Calculated properties

Ta2Al3C4 (P63/mmc), at 7.5 GPa
functional: DFT (r2SCAN)
change in volume: -3.060 %

Mo2SSe3 (P-3m1), -1.5% biaxial strain in the (0001) plane
functional: DFT (LDA)
volume: 18.6 Å³ per atom

ZrMoN2 (R-3m)
functional: DFT (LDA)
density of states within about 0.2 eV of the Fermi level: 0.557 states/eV per atom
mean Fermi velocity: 4.736 10⁵ m/s

PtAg2 (Fm-3m)
functional: PET-OMAD-S (machine-learned potential)
elastic constant C11: 115.3 GPa
elastic constant C12: 121.2 GPa
elastic constant C44: 1.50 GPa

TiZr2TaSi4 (Pmm2)
functional: revPBE
density of states within about 0.2 eV of the Fermi level: 0.434 states/eV per atom

ScGa2AlO6 (R3), -3% biaxial strain in the (0001) plane, other dimensions held
functional: PBEsol0
calculated smallest direct gap: 7.511 eV

In3P2Sb (P3m1)
functional: DFT (PBEsol)
lowest optical phonon at the zone centre (negative if imaginary): 31.39 cm⁻¹

HfSnSi2O8 (I-4m2), -1.5% isotropic strain within the (001) plane
functional: DFT (PBEsol)
strain normal to the (001) plane: 1.023 %

HfZr2TiO8 (C2/m)
functional: DFT (PBEsol)
calculated band gap: 2.51 eV

Zr2GaBi (Amm2)
functional: DFT (PBEsol)
volume: 21.5 Å³ per atom

wurtzite cadmium selenide (P63mc)
functional: DFT (PBEsol)
volume: 28.2 Å³ per atom
experimental value: volume 28.05 Å³/atom (diffraction)

Mn (manganese metal) (Im-3m)
functional: PET-OMat-S (machine-learned potential)
volume: 11.3 Å³ per atom
experimental value: Mn (I-43m): volume 12.20 Å³/atom (diffraction)